Task: estimate the MACE-MPA-0 (machine-learned potential) result for BaSbAsO6 (space group P312).
Answer: E_f -1.99 eV atom⁻¹

Q: What does DFT-HSE06 give for the (100) surface plane of Ni3Sb (space group I4/mmm) (3.7 Å film)?
A: The calculated bandgap is 0.00 eV.

Q: What does PET-OMat-S (machine-learned potential) give for FePtPdNi (space group I-4m2)?
A: The elastic constant C44 is 136.4 GPa, the Poisson's ratio (Hill) is 0.235, the polycrystalline longitudinal elastic wave velocity v_l is 4.664 km/s, the polycrystalline transverse sound velocity is 2.746 km/s and the Debye temperature (elastic) is 384.8 K.

Task: estimate the SCAN+rVV10 result for the (110) surface of Au4Al3 (space group I4/mmm) (12.2 Å film) (remark: doubtful: it includes the strain energy of another functional's geometry).
Answer: surface energy 1.00 J m-2

Task: estimate the DFT-PBEsol result for Ba2CaNi3Sn3Ge6 (space group Fmm2).
Answer: DOS near E_F (about ±0.4 eV) 0.395 states/eV per atom and excess enthalpy over a mechanical mixture of I4mm BaNiSnGe2 and I4mm CaNiSnGe2 3.988 meV per atom

Q: What does DFT-r2SCAN give for Sr4Zn3SF13 (space group Pm) (close pair)?
A: The calculated largest energy gap near the Fermi level is 2.060 eV and the calculated E_LUMO − E_HOMO is 2.060 eV.

Task: estimate the BLYP result for Si substituting for Al in Co2AlGe (space group Fm-3m) (1 in 8) (remark: doubtful: it includes the strain energy of another functional's geometry).
Answer: substitutional energy 1.11 eV

Task: estimate the rev-vdW-DF2 result for La3Pt2NiIn3 (space group P31m).
Answer: DOS near E_F (about ±0.4 eV) 0.682 states/eV per atom

Task: estimate the N12 result for the (10-10) surface plane of HfPd3Al2 (space group P-3m1) (11.5 Å film) (remark: doubtful: it includes the strain energy of another functional's geometry).
Answer: surface energy 1.84 J m-2

When LaSe2 (P21/c) is measured, the band gap is 1.06 eV (film, optical transmission).
Task: estimate the HISS result for LaSe2 (space group Pma2).
Answer: calculated largest energy gap near the Fermi level 0.850 eV and calculated E_LUMO − E_HOMO 0.850 eV

Task: estimate the SOGGA result for Ga5PAs2Sb2 (space group I-4m2) (remark: doubtful: it includes the strain energy of another functional's geometry).
Answer: E_f -0.17 eV atom⁻¹

Q: What does r2SCAN+SOC give for oxygen replacing nitrogen (site 1 of 4) in Hf2Ti5N7 (space group R-3m) (14.3% O)?
A: The DOS near E_F (about ±0.4 eV) is 0.389 states/eV per atom.

Q: What does DFT-HSE06 give for the (110) surface plane of Au2Ag7Ga2 (space group C2/m) (9.3 Å film)?
A: The calculated bandgap is 0.00 eV.

Task: estimate the DFT-r2SCAN result for the (11-20) surface plane of LaFeO3 (space group R-3c) (8.2 Å film).
Answer: DOS near E_F (about ±0.2 eV) 0.304 states/eV per atom, spin polarisation near the Fermi level -47.97 % and highest spin magnetic moment among all atomic sites 3.560 μB

Q: What does DFT-PBEsol give for B5N4P (space group I-4m2)?
A: The E_f is -0.88 eV atom⁻¹.

Q: What does DFT-HSE06 give for the (010) surface of Ga2V2O7 (space group C2/m) (4.3 Å film)?
A: The highest spin magnetic moment among all atomic sites is 0.869 μB.